We ran r²SCAN+D3(BJ) on InGa7Te3Se5 (P3m1) (+1.5% biaxial strain in the (0001) plane) and found that its calculated lowest direct bandgap is 0.451 eV. When rhombohedral MgHgBe2Te4 (R3m) is calculated with hybrid DFT (HSE06), the calculated lowest direct bandgap is 1.667 eV and the harmonic mean of the directional hole effective masses is 0.288 m_e. We ran hybrid DFT (HSE06) on orthorhombic NiPt3Se4 (Fmmm) (remark: doubtful) and found that its calculated lowest direct bandgap is 0.862 eV. We ran r²SCAN+rVV10 on cubic BaCaHf2O6 (Fm-3m) (with the lattice vectors of BaSrHf2O6) and found that its calculated lowest direct bandgap is 4.217 eV. We ran hybrid DFT (HSE06) on monoclinic Al4Te3O3 (Cm) and found that its calculated lowest direct bandgap is 2.691 eV. When Mg2Zn2Se3Te (P3m1) is calculated with DFT (PBEsol), the calculated lowest direct bandgap is 0.637 eV. When orthorhombic MgSnO3 (Cmcm) is calculated with WC, the calculated lowest direct bandgap is 1.948 eV. When trigonal ZrSn2PtS8 (P3m1) (ε_[1-100] = +3%, uniaxial) is calculated with hybrid DFT (HSE06), the calculated lowest direct bandgap is 1.963 eV. We ran LDA (VWN) on rhombohedral K2NaYCl6 (R-3) and found that its calculated lowest direct bandgap is 4.999 eV. When monoclinic Mg3HgZn2S6 (Cm) is calculated with DFT (r2SCAN), the calculated lowest direct bandgap is 2.317 eV. We ran DD-PBE0 on orthorhombic Cd3HgS4 (Amm2) (ε_biax = +1.5% in the (010) plane) and found that its calculated lowest direct bandgap is 1.524 eV and its optical transition energy (median) is 6.099 eV. We ran hybrid DFT (HSE06) on wurtzite BeO (P63mc) (+3.6% shear strain between [11-20] and [1-100]) and found that its calculated lowest direct bandgap is 9.554 eV, its strain energy per atom is 4.641 meV per atom and its shear stress σ_s is 6.038 GPa. As measured, unstrained BeO (P63mc) has a band gap of 10.6 eV. We ran N12-SX on tetragonal Ga2Al2NAs3 (P-4m2) (ε_biax = +0.75% in the (001) plane) and found that its calculated lowest direct bandgap is 1.351 eV and its optical transition energy (median) is 5.369 eV. We ran r²SCAN0 on monoclinic Zn2P2O7 (P21/c) and found that its calculated lowest direct bandgap is 7.617 eV. We ran HISS on monoclinic C6H4N2S4 (P21/c) and found that its calculated lowest direct bandgap is 0.580 eV. We ran rVV10 on triclinic C4H8N2O2Se (P-1) (ε_[010] = -3%, uniaxial) and found that its calculated lowest direct bandgap is 2.221 eV. We ran DFT (r2SCAN) on CuAlTe2 (I-42d) and found that its calculated lowest direct bandgap is 1.667 eV. As measured, it has a band gap of 2.06 eV. When orthorhombic Sr3ZnO4 (Amm2) is calculated with GW (G₀W₀@r²SCAN), the calculated lowest direct bandgap is 3.470 eV and the optical transition energy (median) is 9.496 eV. We ran hybrid DFT (HSE06) on rhombohedral Mg4ZnSe5 (R-3m) and found that its calculated lowest direct bandgap is 2.340 eV. When trigonal InAl5P3Sb3 (P3m1) (ε_biax = +1.6% in the (0001) plane) is calculated with hybrid DFT (HSE06), the calculated lowest direct bandgap is 0.270 eV. When MgC2 (P42/mnm) is calculated with r²SCAN50, the calculated lowest direct bandgap is 6.597 eV. We ran DD-r²SCANH on α-tetrathiafulvalene (C6H4S4) (P21/c) and found that its calculated lowest direct bandgap is 3.104 eV. When rhombohedral RbAuF6 (R-3) is calculated with hybrid DFT (HSE06), the calculated lowest direct bandgap is 4.565 eV and the harmonic mean of the directional hole effective masses is 4.778 m_e. We ran hybrid DFT (HSE06) on RaNiCl6 (R-3m) (on the lattice of RaPdCl6) and found that its calculated lowest direct bandgap is 1.450 eV.